Simulation summary

GGA-PBE gives LaCu4Al8 [I4/mmm] a heat of formation of -0.3 eV atom⁻¹.
PET-OMAD-S (machine-learned potential) gives silicon disulfide [Pa-3] (remark: doubtful: it includes the strain energy of another functional's geometry) a heat of formation of -0.3 eV atom⁻¹. In the lab, SiS2 (Ibam) shows a formation enthalpy of -250 kJ/mol (298 K, thermochemical tables).
GGA-PBEsol predicts that Ba4BiSb [I4mm] ((001) in-plane biaxial strain of -3%, no out-of-plane cell relaxation) has a strain energy Es of 13.26 meV atom⁻¹ and an average in-plane stress (σxx + σyy)/2 (tensile > 0) of -1.719 GPa.
HSE03 gives Zn2HgSeTe2 [I-4m2] a calculated Eg^dir of 0.930 eV.
r²SCAN gives WSiC2 [P6_3mc] (-3% [11-20] uniaxial strain) a calculated Eg of 0.0 eV.
PET-MAD-S 1.6 (machine-learned potential) gives PbSi5Ge6 [P3m1] a bulk modulus K of 70 GPa.
GGA-PBE gives Li2ZrMoO6 [R3] (under an applied pressure of 5 GPa) a calculated Eg^dir of 2.751 eV.
HSE06+D3(BJ) predicts that a nanosheet of antimony telluride has an EA of 4.1 eV.
GGA-PBEsol predicts that VMoN2 [P6_3/mmc] ((0001) in-plane biaxial strain of -0.8%) has a N(E) within ~0.2 eV of EF of 0.297 states/eV per atom.
DFT-LDA gives cubic barium zirconate (+1.6% [111] uniaxial strain) a volume of 15 Å³/atom. In experiments on unstrained BaZrO3 (Pm-3m), the volume is 14.73 Å³/atom (diffraction).
HSE gives Mn2SeTe [P3m1] (fixed Zn2SeTe cell) a largest local spin magnetic moment μ_spin of 4.428 μ_B.
PET-OMat-S (machine-learned potential) gives Ta3TiB4 [Pm-3m] a volume of 12 Å³/atom.
GGA-PBEsol predicts that ilmenite zinc metastannate ((0001) in-plane biaxial strain of +0.5%) has a strain energy Es of 0.560 meV atom⁻¹ and an average in-plane stress (σxx + σyy)/2 (tensile > 0) of 1.752 GPa.
DFT-LDA gives SnSiS4 [C2] a heat of formation of -0.5 eV atom⁻¹.
GGA-PBE predicts that BaSrGe2O6 [P4/mmm] has a lowest Γ-point phonon frequency excluding acoustic modes (imaginary reported as negative) of 112.3 1/cm.
GGA-PBEsol predicts that KFeF3 [P4/mmm] has a volume of 14 Å³/atom. As measured, KFeF3 (Pm-3m) has a volume of 13.98 Å³/atom (diffraction).
GGA-PBEsol predicts that TaVO5 [I4mm] has a volume of 17 Å³/atom. Experimentally, TaVO5 (Pnma) has a volume of 16.19 Å³/atom (diffraction).
GGA-PBEsol gives Li2TaNbO6 [R3] (+1.2% uniaxial strain along [0001]) a cell parameter a of 5.117 Å, a cell parameter along the c axis of 13.96 Å, a crystallographic density Dx of 6.041 g/cm3, a mean nearest-neighbour (NN) spacing of 1.930 Å, a d_min(Ta–first shell) of 1.906 Å and a longest Ta–X distance (X = first-shell neighbor) of 2.088 Å.
r²SCAN predicts that TiNbSi4 [Pmma] ((001) in-plane biaxial strain of -4.5%) has a volume of 14 Å³/atom.
MACE-MPA-0 (machine-learned potential) gives wurtzite GaN [P63mc] a volume of 12 Å³/atom. Experiment gives it a volume of 11.52 Å³/atom (diffraction).
PET-OMAD-S (machine-learned potential) predicts that IrSi2 [Fm-3m] (-1.2% [001] uniaxial strain) has a volume of 15 Å³/atom.
PET-OMAD-S (machine-learned potential) gives Mg4GeSiO8 [P3m1] a volume of 11 Å³/atom.
GGA-PBE predicts that K2Au4CdS4 [Ibam] ((010) in-plane biaxial strain of +1.5%) has a cell parameter a of 7.194 Å, a lattice constant b of 10.66 Å, a cell parameter along the c axis of 15.06 Å, a crystallographic density Dx of 6.363 g/cm3, a mean nearest-neighbour (NN) spacing of 2.537 Å and a d_min(S–first shell) of 2.329 Å. Experimentally, K2Au4CdS4 (Ibam) has a = 6.973, b = 10.568, c = 14.69 Å (diffraction, on the paper's own axes).
r²SCAN predicts that Y2Al3BN6 [Cm] (fixed In2Al3BN6 cell) has an electron band mass of 0.93 m_0.